Computed values

Calculations on the Mn-Ga compound MnGa2 (No. 2) with r²SCAN+rVV10 yield a formation energy of -0.12 eV/atom.

Calculations on Cd3BeTe4 (cadmium beryllium telluride) (No. 121) (temperature: 300) with DFT (r2SCAN) yield a lattice thermal conductivity along c at 300 K by the Boltzmann equation in r2SCAN of 3.88 W/(m K) and a rise in the lattice thermal conductivity in r2SCAN at 300 K with one isotope of each element of 1.81 %.

With r²SCAN0, we obtain for cesium hexafluorohafnate (Cs2HfF6) (No. 164) a net magnetic moment of 0.00 μB/atom.

With DFT (r2SCAN), we obtain for LuCuO2 (lutetium copper oxide) (No. 194) a density of 7.76 g/cm³, an energy above competing phases of 31 meV/atom and a cohesive energy of 6.05 eV/atom.

With r²SCAN+rVV10, we obtain for Ag2InGaS4 (silver indium gallium sulfide) (No. 82) a density of 4.83 g/cm³, an energy above competing phases of 0 meV/atom and a cohesive energy of 3.63 eV/atom.

With DFT (r2SCAN), we obtain for β′-AgMg a volume of 18.0 Å³/atom. Experimentally, it has a volume of 18.16 Å³/atom (diffraction).

Calculations on a (11-20) slab of BaHgO2 (barium mercury oxide) (No. 166) with DFT (r2SCAN) yield a surface energy of 0.43 J/m2.

Calculations on Mg2PtO4 (magnesium platinum oxide) (No. 74) with DFT (r2SCAN) yield a formation energy of -2.00 eV/atom.

With r²SCAN+rVV10, we obtain for MoPd2 (Immm) a theoretical band gap of 0.00 eV.

Calculations on a (001) slab of Mg-Au-In compound Mg4Au2In5 (No. 10) with DFT (r2SCAN) yield a surface energy of 0.68 J/m2.

Calculations on indium titanate (In2TiO5) (No. 62) (temperature: 300) with hybrid DFT (HSE06) yield a lattice thermal conductivity along c at 300 K by the Boltzmann equation in HSE06 of 4.12 W/(m K).

With DFT (r2SCAN), we obtain for Y2NiGe (yttrium nickel germanide) (No. 11) a formation energy of -0.72 eV/atom.

Calculations on a (110) slab of Sc2MgGe2 (scandium magnesium germanide) (No. 127) with DFT (r2SCAN) yield a work function of 3.51 eV.

With DFT (r2SCAN), we obtain for Zn2AgBO4 (No. 31) a bulk modulus of 164 GPa.

Calculations on CaZn2As2 (calcium zinc arsenide) (No. 164) (carriers: electrons) with hybrid DFT (HSE06) yield a least vertical distance from the electrons' band to the next, near its edge, in HSE06, up to 5 eV of 0.53 eV.

With r²SCAN+rVV10, we obtain for LaAgCdAs2 (P3m1) a volume of 23.9 Å³/atom.